Calculated properties

Q: What does GFN1-xTB (tight binding) give for Al4PAs3 (space group Cm) (-1.5% biaxial strain in the (001) plane)?
A: The volume is 21.2 Å³/atom.

Task: estimate the DFT-PBE result for CaRuO₂S (space group P4/mmm, No. 123).
Answer: volume 15.1 Å³/atom

Task: estimate the DFT-PBE result for NaLiS2 (space group P63/mmc) (remark: doubtful: it includes the strain energy of another functional's geometry).
Answer: formation energy -0.89 eV/atom

Q: What does DFT (LDA) give for GaAlNSb (space group P3m1, No. 156)?
A: The formation energy is -0.20 eV/atom.

Q: What does DFT-r2SCAN give for RuO₄ (space group C2/c, No. 15) (biaxial ε∥ = -0.75%, (100) plane)?
A: The theoretical band gap is 2.56 eV.

Task: estimate the PBE+D3(BJ) result for Hf₃S₃Te₂Se (space group P31m, No. 157) (+1% [112̄0] uniaxial strain).
Answer: volume 24.8 Å³/atom

Task: estimate the DFT-PBEsol result for In2Al2PSb3 (space group Pmm2).
Answer: lattice constant a 4.375 Å, lattice constant b 8.699 Å, lattice constant c 6.157 Å, density 4.818 g/cm³ and mean distance to the nearest neighbour 2.578 Å

Task: estimate the DFT-PBEsol result for Cs₆OCl₄ (space group R3̄c, No. 167).
Answer: volume 37.3 Å³/atom
When it is measured, the volume is 38.18 Å³/atom (diffraction).

Task: estimate the DFT-PBEsol result for Na2AgScF6 (space group Fm-3m).
Answer: theoretical smallest direct gap 2.187 eV

Q: What does DFT-PBE give for Sn₂NP (space group R3̄m, No. 166)?
A: The density is 6.547 g/cm³, the mean distance to the nearest neighbour is 2.570 Å, the lattice constant a is 3.708 Å, the lattice constant c is 18.05 Å and the mean distance from the Sn site to its 3 nearest neighbours is 2.519 Å.

Q: What does DFT-r2SCAN give for IrPt7 (space group Cmmm) (-1.5% biaxial strain in the (001) plane, other dimensions held)?
A: The density of states within about 0.2 eV of the Fermi level is 1.496 states/eV per atom.

Q: What does DFT-PBE give for α-Zn3P2 (space group P42/nmc)?
A: The lattice constant a is 8.113 Å, the lattice constant c is 11.41 Å, the density is 4.563 g/cm³, the mean distance to the nearest neighbour is 2.368 Å, the shortest distance from Zn to its first shell of neighbours is 2.339 Å and the longest distance from Zn to its first shell of neighbours is 2.611 Å.
Measurements on it find a = 8.079, c = 11.397 Å (diffraction) and a density of 4.55 g/cm³ (tetragonal D5_9 type).

Q: What does PBEsol+D3(BJ) give for an atomically thin sheet of InGaSSe (+1% uniaxial strain along the shortest lattice vector)?
A: The mean electron effective mass is 0.20 m_e.

Task: estimate the SCAN result for CaSrTi₂O₆ (space group P4/mmm, No. 123) (remark: doubtful: it includes the strain energy of another functional's geometry).
Answer: formation energy -3.49 eV/atom

Q: What does HSE06@PBE give for ordered Ge₀.₅Si₀.₅O₂ (space group P4̄2₁m, No. 113) (biaxial ε∥ = -1.2%, (001) plane)?
A: The theoretical band gap is 5.12 eV.

Task: estimate the DFT-PBE result for ScAlO₃ (space group C2/m, No. 12) (biaxial ε∥ = -0.75%, (001) plane).
Answer: lattice constant a 10.94 Å, lattice constant b 3.002 Å, lattice constant c 6.655 Å, density 3.771 g/cm³, mean distance to the nearest neighbour 1.925 Å and shortest distance from Al to its first shell of neighbours 1.804 Å
When unstrained ScAlO3 (perovskite, Pnma) is measured, the density is 4.28 g/cm³.

Q: What does DFT-PBEsol give for ordered Ge₂.₅Si₀.₅N₄ (space group R3̄m, No. 166) (remark: without LO-TO splitting)?
A: The highest zone-center phonon frequency is 849 cm-1.

Task: estimate the DFT-PBE result for δ-NbN.
Answer: mean Fermi velocity 8.600 10⁵ m/s

Q: What does DFT-PBEsol give for CrCuSeTe (space group P3m1, No. 156) (+1.6% [0001] uniaxial strain)?
A: The density of states within about 0.2 eV of the Fermi level is 0.273 states/eV per atom, the mean Fermi velocity is 3.235 10⁵ m/s, the spin polarisation near the Fermi level is 69.89 %, the largest spin moment on one atom is 2.928 μB and the energy relative to the unstrained cell is 0.722 meV/atom.

Task: estimate the DFT-PBE result for InGa₃As₂Sb₂ (space group Pm, No. 6) (biaxial ε∥ = -1%, (001) plane).
Answer: lattice constant a 7.417 Å, lattice constant b 4.262 Å, lattice constant c 7.526 Å, density 5.304 g/cm³, mean distance to the nearest neighbour 2.581 Å and shortest distance from Ga to its first shell of neighbours 2.533 Å

Q: What does DFT-PBEsol give for W₂MoSi₆ (space group C222, No. 21) (+4.5% [100] uniaxial strain)?
A: The volume is 13.7 Å³/atom.

Q: What does DFT (LDA) give for La2RuAlO6 (space group P4/mmm)?
A: The density of states within about 0.2 eV of the Fermi level is 0.279 states/eV per atom.

Task: estimate the DFT (LDA) result for Mo₂Al (space group Fm3̄m, No. 225) (remark: doubtful: it includes the strain energy of another functional's geometry).
Answer: formation energy 0.96 eV/atom

Q: What does DFT (LDA) give for ordered Hf₀.₅Ti₀.₅Si (space group Cmmm, No. 65)?
A: The volume is 15.3 Å³/atom.

Task: estimate the GFN1-xTB (tight binding) result for Cu₂I₃ (space group R3̄c, No. 167) (pressure: 8 GPa).
Answer: density of states within about 0.2 eV of the Fermi level 1.059 states/eV per atom

Task: estimate the WC result for MnFeCo₃Pd₃ (space group R3̄m, No. 166).
Answer: volume 12.7 Å³/atom

Task: estimate the DFT-r2SCAN result for TiMoN₂ (space group P3̄m1, No. 164) (pressure: 7.5 GPa).
Answer: density of states within about 0.2 eV of the Fermi level 0.284 states/eV per atom

Q: What does PET-OMat-S (machine-learned potential) give for PdNi3GeSi3 (space group Pm) (at 4 GPa)?
A: The volume is 12.9 Å³/atom.

Task: estimate the PET-MAD-S 1.6 (machine-learned potential) result for ZnS (space group R3m, No. 160) (shear strain of +4.5% between the [112̄0] and [0001] directions).
Answer: energy relative to the unstrained cell 3.563 meV/atom and shear stress 1.307 GPa

Q: What does MACE-MPA-0 (machine-learned potential) give for ZrTaSi (space group Pnma, No. 62)?
A: The bulk modulus is 163 GPa.

Q: What does DFT-PBEsol give for ordered In₀.₅Al₁.₅O₃ (space group R3, No. 146)?
A: The mean electron effective mass is 0.35 m_e.

Task: estimate the DFT-PBEsol result for TiGe (space group P6₃/mmc, No. 194).
Answer: lowest optical phonon at the zone centre (negative if imaginary) 105.1 cm⁻¹